Calculated properties

- monoclinic Cu4In3Bi [C2/c]: PET-MAD-S 1.6 (machine-learned potential) volume 19.2 Å³ per atom
- orthorhombic V5Ir [Cmmm], 6 GPa: PET-OMat-S (machine-learned potential) volume 13.1 Å³ per atom
- monoclinic TaPt2S3Se3 [Cm]: r2SCAN+D3(BJ) volume 20.6 Å³ per atom
- Zr3InN [Pm-3m], -1% uniaxial strain along [001]: PBEsol volume 17.8 Å³ per atom
- trigonal Nb2WSi3C6 [P3m1]: r²SCAN volume 12.0 Å³ per atom
- cubic ZnS (zinc sulfide) [Pm-3m]: rSCAN volume 15.9 Å³ per atom; vs measured: ZnS (8-layer polytype, P63mc): volume 19.71 Å³/atom (diffraction)
- tetragonal AgCuZnSiTe4 [I-4]: PBEsol volume 27.5 Å³ per atom
- orthorhombic Hf2SnO [Fdd2], 6 GPa: r²SCAN volume 17.5 Å³ per atom
- rhombohedral Sr2Pt [R-3m]: SevenNet-l3i5 (machine-learned potential) volume 39.3 Å³ per atom
- orthorhombic Pb6S2SeTe3 [Pmmm], -0.75% biaxial strain parallel to (001): r²SCAN volume 31.2 Å³ per atom
- orthorhombic Sc2TaCo [Imm2], +1% biaxial strain parallel to (010): PET-OMAD-S (machine-learned potential) volume 17.8 Å³ per atom
- orthorhombic ordered K2CuAs0.5Sb0.5 [Amm2]: PET-OMAD-S (machine-learned potential) volume 29.3 Å³ per atom
- monoclinic Fe2Pd2Ni3 [C2/m], +1.6% biaxial strain parallel to (001): EAM (force field) volume 12.5 Å³ per atom
- rhombohedral GeSn2S3Se3 [R3]: r2SCAN+rVV10 volume 23.5 Å³ per atom
- hexagonal Mg2LaZnP3 [P63/mmc]: r²SCAN volume 22.7 Å³ per atom
- tetragonal Fe4Ir2GaSi [P-4m2]: PET-OMat-S (machine-learned potential) volume 12.7 Å³ per atom